Simulation summary

Compound	Symmetry	Method	Volume per atom [A^3/atom]	experimental value
PaTaO5	C2/c	r2SCAN+rVV10	14.1	-
CuTh4Se3	I4/mmm	r2SCAN+rVV10	26.0	-
GeO2	P-31m	r2SCAN+U	9.1	GeO2 (P42/mnm): volume 9.21 Å³/atom (diffraction)
La2Si2O7	C2/m	r²SCAN	14.7	La2Si2O7 (P-1): volume 13.17 Å³/atom (diffraction)
Zr2ZnAl3	R-3m	r2SCAN+rVV10	17.2	-
PbS2	R-3m	r2SCAN+rVV10	24.2	-
Y2Ti3O9	Pna21	r2SCAN+rVV10	11.6	-
Ca2Pt3Al9	Cmcm	r²SCAN	16.9	volume 16.90 Å³/atom (293 K, diffraction)
Ag2MgGeS4	I-4	r²SCAN	22.3	-
CuMg3O4	Pm-3m	r²SCAN	9.3	-
Fe2Ga2Sb2O9	Pbam	r2SCAN+U	13.2	-
CaSnGeO5	P-1	r²SCAN	12.8	-
Sc3Ga5O12	Ia-3d	r²SCAN	10.7	-
Ca5CuSi3	P63/mcm	r²SCAN	24.9	-
NaSc2S3	P-3m1	r²SCAN	19.2	-
infinite-layer BaCuO2	-	r²SCAN	15.1	-
La2Al3Sn	Pmm2	r²SCAN	26.3	-
Sr2Sb2O7	Imma	HSE06	13.6	-
AgCdGaTe3	C222	r²SCAN	32.2	-
Rh2InGe	P21/c	r2SCAN+rVV10	16.8	-
PbAl2Br8	C2/m	r2SCAN+rVV10	34.1	-
SrMg2Ga2N4	Cm	r2SCANh	12.7	-
KNi2Ga9	P6/mmm	r²SCAN	17.6	-
AgZnInTe3	Cm	r2SCAN+rVV10	31.7	-